{"compound": "Ir15SmLa16O48", "space_group": "P-1", "system": "(100) face", "method": "DFT (r2SCAN)", "remark": "may be polar", "specific surface energy [J/m²]": 1.50}
{"compound": "Ni2NbSi2", "space_group": "I4/mmm", "system": "(103) face, non-spin-polarized", "method": "DFT (r2SCAN)", "electron work function [eV]": 4.51}
{"compound": "HgMg2As2", "space_group": "Ibca", "system": "(101) face", "method": "DFT (r2SCAN)", "specific surface energy [J/m²]": 0.51}
{"compound": "ZrAs2O7", "space_group": "P21/c", "system": "He interstitial", "method": "DFT (r2SCAN)", "remark": "in a cell of 40 atoms", "binding energy of an extra helium atom to the host lattice [eV]": -0.08, "ΔV_rel(He_i) [Å^3]": 5.6}
{"compound": "Sr12Ca4BiAs3Te10", "space_group": "Pm", "system": "neutral Te vacancy", "method": "r2SCAN+rVV10", "change in net magnetic moment per vacancy [μ_B]": 0.00}
{"compound": "RbMoO3", "space_group": "Pm-3m", "system": "compare: mixture", "method": "DFT-LDA", "V_0 (LDA) [Å3/atom]": 12.00, "energy of formation ΔE_f (DFT-LDA) [eV atom⁻¹]": -2.349}
{"compound": "TaBO4", "space_group": "I41/amd", "system": "start: r²SCAN", "method": "GW (G₀W₀@r2SCAN)", "theoretical bandgap energy [eV]": 5.63}
{"compound": "VLi3O4", "space_group": "Pmn21", "system": "(120) face", "method": "DFT (PBEsol)", "specific surface energy [J/m²]": 0.49}
{"compound": "Ni11La19O40", "space_group": "P1", "method": "r2SCAN+U", "theoretical bandgap energy [eV]": 0.66}
{"compound": "Th2Zn6Lu2O6S7", "space_group": "P-4m2", "method": "DFT (r2SCAN)", "heat of formation [eV atom⁻¹]": -2.32}
{"compound": "Ni2Tb2Li", "space_group": "P4/mbm", "method": "DFT (r2SCAN)", "ρ [g/cm³]": 7.48, "E_compound − E_competing phases [meV atom⁻¹]": 69, "Fermi-level density of states [per eV per atom]": 0.60}
{"compound": "Zr4KO3", "space_group": "R-3m", "method": "DFT (r2SCAN)", "average volume per atom [Å3/atom]": 16.3}
{"compound": "RhNiAs", "space_group": "P4/nmm", "system": "(111) face, slab: large", "method": "BEEF-vdW, on RPBE's structures", "energy of adsorption E_ad of hydrogen at the BEEF-vdW level [eV]": -0.50, "energy of adsorption E_ad of sulfur at the BEEF-vdW level [eV]": -1.67, "ΔE_H* − ΔE_S* from BEEF-vdW [eV]": 1.17}
{"compound": "CuGeSiO5", "space_group": "P21/m", "method": "r2SCAN+U+rVV10", "ρ [g/cm³]": 4.30, "E_compound − E_competing phases [meV atom⁻¹]": 75}
{"compound": "FeAcGe2O7", "space_group": "P3121", "method": "r2SCAN+U", "ρ [g/cm³]": 5.70, "E_compound − E_competing phases [meV atom⁻¹]": 63}
{"compound": "La3Y2Hf5N10", "space_group": "R-3m", "method": "DFT (r2SCAN)", "magnetic moment [μ_B/atom]": 0.00}
{"compound": "CuCl2", "space_group": "Pnnm", "lab value": "CuCl2 (C2/m): volume = 21.92 Å³/atom (diffraction)", "method": "r2SCAN+rVV10", "average volume per atom [Å3/atom]": 21.1}
{"compound": "PbZn8Ge3O16", "space_group": "P2", "system": "Li on Zn's site", "method": "derived from HSE06, and from the study of a defect (r2SCAN, against HSE06's band edges)", "energy separation between the dopant's acceptor level and the closer band edge [eV]": 0.65}
{"compound": "InOF", "space_group": "P63mc", "method": "r2SCAN+rVV10", "bulk modulus B [GPa]": 110}
{"compound": "Zr4Hg2N3", "space_group": "R-3m", "method": "DFT (PBEsol)", "ρ [g/cm³]": 9.67, "E_compound − E_competing phases [meV atom⁻¹]": 20, "Fermi-level density of states [per eV per atom]": 0.39}
{"compound": "MoW3Ge", "space_group": "P4/nmm", "method": "DFT (r2SCAN)", "heat of formation [eV atom⁻¹]": -0.03}
{"compound": "Au2Ta2C", "space_group": "P-3m1", "method": "DFT (r2SCAN)", "ρ [g/cm³]": 16.49, "E_compound − E_competing phases [meV atom⁻¹]": 15, "cohesion energy [eV atom⁻¹]": 6.48, "Fermi-level density of states [per eV per atom]": 0.44}
{"compound": "Bi4Ta26NaCs", "space_group": "P4mm", "method": "r2SCAN+rVV10", "average surface energy γ_avg of the Wulff particle [J/m²]": 0.45, "dominant facet family's share of the equilibrium crystal shape (ECS) area [%]": 85, "flatness of the crystal's equilibrium form": 10.13, "elongation ratio of the Wulff shape": 1, "sphericity of the Wulff shape": 0.44}
{"compound": "Mg5TeSe3S", "space_group": "R3m", "method": "r2SCAN+rVV10", "theoretical minimum vertical gap between the valence and conduction bands [eV]": 1.90, "theoretical E_g (with SOC) [eV]": 0.64}
{"compound": "Bi12GeO20", "space_group": "I23", "lab value": "volume = 15.82 Å³/atom (diffraction)", "method": "r2SCAN+rVV10", "average volume per atom [Å3/atom]": 15.7}
{"compound": "PtRu7B16", "space_group": "Imm2", "system": "(110) face", "method": "DFT (r2SCAN)", "specific surface energy [J/m²]": 1.72}
{"compound": "VO4BFH", "space_group": "P-1", "method": "r2SCAN+U+rVV10", "heat of formation [eV atom⁻¹]": -2.17}
{"compound": "TlHo2As3O12", "space_group": "Fddd", "method": "r2SCAN+rVV10", "remark": "4f levels left out", "theoretical bandgap energy [eV]": 2.98}
{"compound": "In3Au2", "space_group": "P63/mmc", "system": "temperature: 1200", "method": "PET-MAD, by classical dynamics at 300 K", "linear thermal expansivity at room temperature by molecular dynamics using a universal machine-learned force field [ppm/°C]": 23.3}
{"compound": "Sc2AsS", "space_group": "I41/amd", "system": "(001) surface", "method": "RPBE", "ΔE_N (RPBE) [eV]": 0.61}
{"compound": "Mo2W4Y5O26", "space_group": "P-1", "method": "r2SCAN+U", "remark": "the magnetic order is undecided", "max. atomic moment [μ_B]": 0.67, "magnetization [T]": 0.02, "ferromagnetic stabilization energy relative to the lowest competing magnetic order [meV per magnetic atom]": 0.0}
{"compound": "RuCa2O4", "space_group": "P21/c", "lab value": "RuCa2O4 (Pbca): ordered moment = 1.3 μB (for Ru, by neutron diffraction, on a powder)", "method": "DFT (r2SCAN)", "max. atomic moment [μ_B]": 1.12, "magnetization [T]": 0.27, "absolute value of the spin polarization at E_F [%]": 100, "ferromagnetic stabilization energy relative to the lowest competing magnetic order [meV per magnetic atom]": 6}